PBE+D3(BJ) run on GeSSe (P-3m1), +0.75% biaxial strain in the (0001) plane finished: atomic volume = 20.9 Å3/atom
r²SCAN+D3(BJ) run on Zn4SiGe3N8 (P1), +2.4% uniaxial strain along [010] finished: atomic volume = 11.7 Å3/atom
GFN1-xTB (tight binding) run on In3P2As (P3m1) finished: elastic constant C44 = 17.68 GPa, Hill-averaged Poisson ratio = 0.351, Vickers hardness (empirical model) = 3.106 GPa, longitudinal wave speed cL in a polycrystal = 4.271 km/s, transverse wave speed cT in a polycrystalline solid = 2.043 km/s, θD from elastic constants = 227.9 K
PET-MAD-S 1.6 (machine-learned potential) run on tungsten germanide (WGe2) (I4/mmm), at 1.5 GPa finished: lowest ω_opt(Γ) (< 0 if imaginary) = 171.5 1/cm
DFT (PBEsol) run on tantalum oxide (Ta2O5) (Pmmn), +1% biaxial strain in the (100) plane, other dimensions held finished: electron effective mass = 0.46 m_e
PET-OMat-S (machine-learned potential) run on indium gallium oxide (InGa3O6) (R3), +2.4% biaxial strain in the (0001) plane finished: atomic volume = 11.2 Å3/atom
r2SCAN meta-GGA run on LiPd2Sn intermetallic (Fm-3m) finished: formation energy from the elements = -0.65 eV atom⁻¹
DFT (PBE) run on LaNdBi2 intermetallic (R-3m), +3% biaxial strain in the (0001) plane finished: calculated energy band gap = 0.00 eV
DFT-LDA run on indium gallium telluride (InGa3Te4) (P3m1) (remark: doubtful: the gap is so narrow that the bands may be inverted) finished: direction-averaged hole mass mh (harmonic mean) = 0.095 m_e
DFT-LDA run on Bi5SbTe9, sheet finished: direction-averaged hole mass mh (harmonic mean) = 0.527 m_e
DFT-LDA run on silver indium oxide (AgInO2) (Pmc2_1), on the lattice of AgBiO2 (remark: doubtful: it relaxed to a cell whose proportions differ from the given one's by over 8%) finished: calculated energy band gap = 0.00 eV [measured: unstrained AgInO2 (α, delafossite, R-3m): band gap 1.9 eV]
DFT (PBE) run on L12 MnPt3 (Pm-3m) finished: elastic constant C44 = 117.9 GPa, largest local magnetic moment (spin contribution) = 3.833 μ_B, Hill-averaged Poisson ratio = 0.324, longitudinal wave speed cL in a polycrystal = 4.349 km/s, transverse wave speed cT in a polycrystalline solid = 2.220 km/s, θD from elastic constants = 299.1 K [measured: ordered moment 3.6 μB (Cu3Au type, for Mn, 77 K, atomically ordered)]
GFN1-xTB (tight binding) run on W3S5Te, ultrathin sheet finished: direction-averaged hole mass mh (harmonic mean) = 0.900 m_e
DFT (PBE) run on AgRhPtBi intermetallic (F-43m) finished: electronic density of states near the Fermi level (within about 0.2 eV) = 0.784 states/eV per atom, mean carrier speed at the Fermi energy = 3.589 10⁵ m/s
DFT (PBE) run on LiCoPO4 (Pnma), +3% uniaxial strain along [010] finished: length of lattice vector a = 9.063 Å, b-axis length = 6.534 Å, cell length c = 4.886 Å, mass density = 3.693 g/cm3, mean distance to the closest neighbouring atom = 1.687 Å, shortest Co–X distance (X in the first shell) = 1.985 Å [measured: LiCoPO4 (Pnma): a = 10.202, b = 5.918, c = 4.709 Å (243 K, diffraction, on the paper's own axes)]
PET-MAD-S 1.6 (machine-learned potential) run on CaMg2Bi2 (P-3m1), +1.5% uniaxial strain along [0001] finished: atomic volume = 30.7 Å3/atom [measured: unstrained CaMg2Bi2 (P-3m1): volume 29.76 Å³/atom (diffraction)]